{"formula": "Ca4SiGe", "sg": "No. 123", "xc": "PBE0@PBE", "calculated smallest direct gap [eV]": 1.738}
{"formula": "zircon thorium orthogermanate", "xc": "GGA-PBEsol", "calculated smallest direct gap [eV]": 4.070}
{"formula": "diamond (carbon)", "case": "(110) facet, 5.0 Å thick hydrogen-passivated film", "xc": "PBE+D3(BJ)", "calculated smallest direct gap [eV]": 2.336, "expt.": "bulk C (diamond, Fd-3m): smallest direct gap = 7.35 eV"}
{"formula": "stishovite (silicon(IV) oxide)", "sg": "No. 136", "case": "(110) facet, slab thickness = 14.8 Å", "xc": "HSE06@PBE", "calculated smallest direct gap [eV]": 5.913, "expt.": "bulk SiO2 (P42/mnm): optical gap = 8.75 eV (single crystal, 290 K, optical absorption threshold)"}
{"formula": "3R-molybdenum(IV) sulfide", "case": "sheet, layer number N = 1", "xc": "HSE", "remark": "doubtful: the step to a band edge, which was taken from another method's bands, may not hold here", "calculated smallest direct gap [eV]": 2.415}
{"formula": "cesium strontium bromide(100) surface", "sg": "No. 62", "case": "slab thickness = 16.8 Å", "xc": "PBE+D4", "calculated smallest direct gap [eV]": 4.164}
{"formula": "zinc-blende CdTe", "sg": "F-43m", "case": "(110) surface, 14.0 Å film", "xc": "GLLB-SC", "calculated smallest direct gap [eV]": 2.030, "expt.": "bulk CdTe (cubic, F-43m): band gap = 1.44 eV (direct)"}
{"formula": "rutile MgF2", "sg": "P42/mnm", "case": "(001) surface, 7.7 Å film", "xc": "PBE0@PBE", "calculated smallest direct gap [eV]": 8.875, "expt.": "bulk MgF2 (P42/mnm): band gap = 12.4 eV (reflectance)"}
{"formula": "4H-lead diiodide", "sg": "No. 186", "case": "sheet, layer count 3", "xc": "GLLB-SC", "calculated smallest direct gap [eV]": 3.984, "expt.": "PbI2 (P63mc): optical gap = 2.58 eV (nanostructure, 3 layers, 3 nm, 4 K, exciton photoluminescence peak wavelength)"}
{"formula": "Mo2WS6", "sg": "No. 8", "case": "sheet, layer number N = 1", "xc": "HSE06@PBE", "calculated smallest direct gap [eV]": 2.385}
{"formula": "MoWTe4", "sg": "No. 12", "case": "sheet, layer count 2", "xc": "HSE06@PBE", "calculated smallest direct gap [eV]": 1.510}
{"formula": "Ga2TeSe", "sg": "No. 160", "case": "sheet, layer count 3", "xc": "PBE0@PBE", "calculated smallest direct gap [eV]": 1.786, "expt.": "GaTe0.5Se0.5 (alloy, monoclinic, C2/m): band gap = 1.8 eV (nanostructure, photoluminescence)"}
{"formula": "WSSe", "sg": "No. 160", "case": "sheet, layer count 3", "xc": "RPBE", "calculated smallest direct gap [eV]": 0.650, "expt.": "WSSe (alloy, P63/mmc): optical gap = 1.77 eV (1 layer, micro-photoluminescence peak)"}
{"formula": "TiSnS4", "sg": "Imma", "case": "(110) surface, 5.0 Å film", "xc": "HSE", "calculated smallest direct gap [eV]": 1.601}
{"formula": "ZnGaScO4(11-20) surface", "sg": "No. 160", "case": "slab thickness = 6.5 Å", "xc": "HSE03", "calculated smallest direct gap [eV]": 4.158}
{"formula": "MoWS4", "sg": "No. 8", "case": "sheet, layer count 2", "xc": "HSE06@PBE", "calculated smallest direct gap [eV]": 2.248, "expt.": "bulk Mo0.5W0.5S2 (alloy, 2H, P63/mmc): smallest direct gap = 1.94 eV (80 K, reflectance spectroscopy)"}